{"compound": "Al5Ni3Pt2", "space_group": "C2/m", "system": "+3% (001) biaxial strain", "method": "PET-OMAD-S (machine-learned potential)", "strain energy [meV per atom]": 19.00, "average in-plane stress (σxx + σyy)/2 (tensile > 0) [GPa]": 7.369}
{"compound": "ZnPd3", "space_group": "Fm-3m", "method": "GGA-PBEsol", "average volume per atom [Å^3/atom]": 14.3}
{"compound": "MgHgZn2Te4", "space_group": "Amm2", "system": "+1% biaxial strain in the (010) plane", "method": "MN12-SX", "calculated lowest direct bandgap [eV]": 1.278}
{"compound": "TlCs2Cl5", "space_group": "I4mm", "method": "PET-OMat-S (machine-learned potential)", "average volume per atom [Å^3/atom]": 39.7, "measured": "TlCs2Cl5 (Pnma): volume 32.49 Å³/atom (diffraction)"}
{"compound": "Mn2CaCs2Te4", "space_group": "C2/m", "method": "r²SCAN", "highest spin moment of any atom [μB]": 4.311}
{"compound": "BiSn3Cu4Ba2", "space_group": "P-4m2", "method": "HSE06", "electronic density of states near the Fermi level (within about 0.2 eV) [states/eV per atom]": 0.391}
{"compound": "Li2IrBr2Cl4", "space_group": "P-1", "system": "+1% biaxial strain in the (001) plane", "method": "r2SCAN+D3(BJ)", "unit-cell edge length a [Å]": 6.259, "length of lattice vector b [Å]": 6.346, "lattice parameter c [Å]": 6.677, "ρ [g/cc]": 4.306, "mean distance to the closest neighbouring atom [Å]": 2.398, "shortest Br–X distance (X in the first shell) [Å]": 2.458}
{"compound": "Mo2V", "space_group": "I4/mmm", "method": "LDA", "electronic density of states near the Fermi level (within about 0.2 eV) [states/eV per atom]": 0.538, "average electron speed at the Fermi level [10⁵ m/s]": 7.031}
{"compound": "Cr2GaNaO8", "space_group": "C2/m", "system": "+1.2% (100) biaxial strain", "method": "AK13", "calculated band-gap energy [eV]": 2.60}
{"compound": "AlPtLi2", "space_group": "F-43m", "method": "PET-OMat-S (machine-learned potential)", "average volume per atom [Å^3/atom]": 13.8, "measured": "volume 13.47 Å³/atom (diffraction)"}
{"compound": "ZrLa2MgO6", "space_group": "R-3", "method": "HSE06", "unit-cell edge length a [Å]": 5.739, "lattice parameter c [Å]": 13.78, "ρ [g/cc]": 6.205, "mean distance to the closest neighbouring atom [Å]": 2.134, "shortest O–X distance (X in the first shell) [Å]": 2.078, "longest O–X distance (X = first-shell neighbor) [Å]": 2.082}
{"compound": "ZnCoSr2O2Te2", "space_group": "P3m1", "method": "MACE-MPA-0 (machine-learned potential)", "bulk elastic modulus [GPa]": 47}
{"compound": "Hf2RhAu3", "space_group": "P4mm", "method": "LDA", "electronic density of states near the Fermi level (within about 0.2 eV) [states/eV per atom]": 0.463}
{"compound": "Mg2GeTe4", "space_group": "I-42m", "system": "on the lattice of Mg2SiTe4", "method": "WC", "remark": "doubtful: the differences between the cells may be largely numerical noise or rounding", "G_Hill [GPa]": 6.62, "VRH-averaged elastic modulus E [GPa]": 18.19, "C11 [GPa]": 43.53, "C12 [GPa]": 13.17, "C13 [GPa]": 24.18, "C33 [GPa]": 22.89}
{"compound": "La2NiSn", "space_group": "Pnma", "method": "r²SCAN", "remark": "doubtful: it includes the strain energy of another functional's geometry", "formation energy per atom [eV/atom]": -0.67}
{"compound": "LaAu5", "space_group": "F-43m", "method": "vdW-DF-C09", "lowest zone-center optical phonon frequency (negative if imaginary) [1/cm]": 28.60}
{"compound": "CoIrNb", "space_group": "P63/mmc", "method": "r2SCAN+rVV10", "average volume per atom [Å^3/atom]": 13.7}
{"compound": "δ-tungsten mononitride", "method": "MACE-MPA-0 (machine-learned potential)", "average volume per atom [Å^3/atom]": 9.8, "measured": "volume 10.23 Å³/atom (diffraction)"}
{"compound": "AuAgI4", "space_group": "C2/m", "method": "PET-MAD-S 1.6+D3(BJ) (machine-learned potential)", "lowest zone-center optical phonon frequency (negative if imaginary) [1/cm]": 34.35}
{"compound": "palladium diselenide (PdSe2)", "space_group": "P21/c", "system": "-2% (010) biaxial strain", "method": "rVV10", "strain energy [meV per atom]": 6.036, "average in-plane stress (σxx + σyy)/2 (tensile > 0) [GPa]": -2.151}
{"compound": "WNb10", "space_group": "C2/m", "method": "r²SCAN", "average volume per atom [Å^3/atom]": 17.8}
{"compound": "ZrTaCoSi2", "space_group": "I-4m2", "method": "GGA-PBEsol", "C13 [GPa]": 129.9, "C33 [GPa]": 290.2, "C44 [GPa]": 40.13, "highest spin moment of any atom [μB]": 1.025, "νH": 0.361, "vL (polycrystal) [km/s]": 5.426}
{"compound": "Co4Sc5Si", "space_group": "P4/mmm", "method": "r²SCAN", "net magnetic moment μ [Bohr magnetons per atom]": 0.16}
{"compound": "IrTiGe", "space_group": "P-62m", "method": "r²SCAN", "ρ [g/cc]": 11.37, "mean distance to the closest neighbouring atom [Å]": 2.540, "unit-cell edge length a [Å]": 6.401, "lattice parameter c [Å]": 3.861, "minimum Ir–neighbor distance d_min [Å]": 2.442}